Calculated properties

[r2SCAN meta-GGA] ordered HgGeSe0.5S0.5 (space group No. 25), 1 + 1 superlattice (remark: doubtful: it relaxed to a cell whose proportions differ from the given one's by over 8%): volume per atom = 26.4 A^3/atom
[DFT (PBEsol)] rock-salt lead(II) telluride: volume per atom = 33.4 A^3/atom [observed: volume 33.36 Å³/atom (120 K, diffraction)]
[DFT (PBEsol)] CsCl-type GaNi: volume per atom = 11.9 A^3/atom [observed: volume 12.09 Å³/atom (diffraction)]
[DFT (PBEsol)] ordered Cd0.75Mg0.25Se0.5S0.5 (space group No. 160), 4 + 4 superlattice: volume per atom = 25.9 A^3/atom
[DFT (PBEsol)] Ni4Cr (space group No. 87): volume per atom = 10.4 A^3/atom
[DFT (PBEsol)] Zn2CrWN4 (space group P3m1), 1 + 1 superlattice: volume per atom = 9.9 A^3/atom
[DFT (PBEsol)] germanium oxide (space group No. 141): volume per atom = 10.5 A^3/atom [observed: GeO2 (P42/mnm): volume 9.26 Å³/atom (diffraction)]
[DFT (PBEsol)] SrSbO2Br (space group No. 11): volume per atom = 21.9 A^3/atom
[DFT (PBEsol)] NaCuClI (space group P3m1): volume per atom = 28.1 A^3/atom
[HSE06 hybrid DFT] Al4FeCo (space group No. 123) (remark: doubtful): volume per atom = 12.6 A^3/atom
[PET-OMat-S (machine-learned potential)] ordered PdPtSi0.5Ge0.5 (space group No. 156), 2 + 2 superlattice: volume per atom = 15.8 A^3/atom
[DFT (PBEsol)] SnInRu (space group No. 125), 2 + 2 superlattice: volume per atom = 19.9 A^3/atom
[AM05] ZrCa2SiO6 (space group No. 123), 1 + 1 superlattice: volume per atom = 11.8 A^3/atom
[PET-OMAD-S (machine-learned potential)] InAgCu2 (space group No. 59): volume per atom = 15.0 A^3/atom
[DFT (PBEsol)] MnFeCo (space group Cmmm), 1 + 1 superlattice: volume per atom = 10.8 A^3/atom
[r2SCAN meta-GGA] ZrCo2Si2 (space group No. 139): volume per atom = 13.3 A^3/atom
[r2SCAN meta-GGA] RhCoCr4 (space group No. 216), 1 + 1 superlattice: volume per atom = 11.7 A^3/atom
[DFT (PBEsol)] ordered Rb0.5K0.5O (space group No. 39), 1 + 1 superlattice: volume per atom = 20.1 A^3/atom
[r2SCAN meta-GGA] ordered Cd0.5Hg0.5Te (space group No. 129), 4 + 4 superlattice: volume per atom = 28.4 A^3/atom
[HSE06 hybrid DFT] VWB4 (space group Pmma), 2 + 2 superlattice: volume per atom = 8.2 A^3/atom
[PET-OMAD-S (machine-learned potential)] Sn2Rh3Ir3 (space group No. 166), 2 + 2 superlattice: volume per atom = 15.1 A^3/atom
[r2SCAN+D4] CuAuCs2TeSe (space group No. 12), 2 + 2 superlattice: volume per atom = 40.1 A^3/atom
[r2SCAN meta-GGA] LuScNi2Al4 (space group Amm2), 1 + 1 superlattice: volume per atom = 16.3 A^3/atom
[DFT (PBEsol)] ZnCoGe (space group No. 38): volume per atom = 14.3 A^3/atom
[PET-MAD-S 1.6 (machine-learned potential)] PtAg3 (space group No. 221): volume per atom = 16.7 A^3/atom
[DFT (PBEsol)] YGe2 (space group No. 141): volume per atom = 21.1 A^3/atom
[DFT (PBEsol)] Ga2Np (space group No. 191): volume per atom = 17.9 A^3/atom
[PET-OMat-S (machine-learned potential)] Au3Mg (space group No. 59): volume per atom = 17.8 A^3/atom [observed: Au3Mg (Cmcm): volume 16.92 Å³/atom (diffraction)]
[HSE06 hybrid DFT] Fe3Ge (space group Pm-3n): volume per atom = 12.8 A^3/atom [observed: Fe3Ge (P63/mmc): volume 12.21 Å³/atom (diffraction)]
[SevenNet-l3i5 (machine-learned potential)] BiLuO4 (space group No. 15): volume per atom = 13.0 A^3/atom
[DFT (PBEsol)] CdCaO2 (space group No. 123), 1 + 1 superlattice: volume per atom = 13.2 A^3/atom
[r2SCAN meta-GGA] NbPt (space group Pmma): volume per atom = 16.2 A^3/atom